KRbMg₂Bi₂ [P4mm] by LDA → computed band gap 0.39 eV
AgGa₂SbTe₂ [I4̄m2], lattice fixed to that of AgGa₂AsTe₂ by HSE06 → computed band gap 0.72 eV
Sr₂Ag₃ [Immm], lattice fixed to that of Sr₂Pd₃ by HSE06 → computed band gap 0.00 eV
LiAgSO₄ [I4̄] by HSE06 → computed band gap 4.71 eV
VWCN [Pmn2₁], lattice fixed to that of NbWCN by HSE06 → computed band gap 0.00 eV
GaNbO₄ [C2/m] by HSE06 → computed band gap 5.12 eV
Cd4AsPAt2 [I-4] by rev-vdW-DF2 → computed band gap 0.34 eV
Ga₆PAs₄Sb [P3m1] by HSE06 → computed band gap 0.40 eV
delafossite CuAlO2 [R-3m], +1.5% biaxial strain in the (10-10) plane by r²SCAN-L → computed band gap 1.90 eV
MgScCu [P6̄2m], lattice fixed to that of MgScRh by PBEsol → computed band gap 0.00 eV
GaAl₃N₄ [Amm2], +2% [100] uniaxial strain, lateral dimensions fixed by HSE06 → computed band gap 4.46 eV; vs experiment: Al0.75Ga0.25N (alloy, wurtzite, P63mc): band gap = 5.25 eV (film, 300 K, deep-UV photoluminescence)
η-AuSn₄ [Ccce] by HSE12+SOC → computed band gap 0.00 eV
ZrRuFeSn [F4̄3m], +2.4% strain applied along the [110] axis by HSE06 → computed band gap 1.08 eV
Na₂TlBiI₄Br₂ [P1] by DD-PBE0 → computed band gap 3.63 eV
Cs₃SeO₄H [P4̄3m] by HSE06 → computed band gap 3.07 eV
SnGe₅S₂Te₄ [Cm], -1% strain applied along the [100] axis by HSE06 → computed band gap 0.70 eV
Ti₂Pt₂GePb [R3m] by PBEsol → computed band gap 0.73 eV
KRbZnSe₂ [Ima2] by r²SCAN0+SOC → computed band gap 3.99 eV
C₅Ge₂Si₃ [Imm2] by HSE06 → computed band gap 0.00 eV
Ba₄SnP [P4/mmm] by HSE06 → computed band gap 0.00 eV
TiHf₂Nb₃C₃ [R3], lattice fixed to that of TiTa₂Nb₃C₃ by HSE06 → computed band gap 0.00 eV
Sn₄GeTe₅ [I4] by LDA → computed band gap 0.29 eV
Ga₂SbTe₄ [I4/m] by HSE06 → computed band gap 0.00 eV
CoAgGaSe₂S [P1] by LDA (remark: not the ground state) → computed band gap 0.00 eV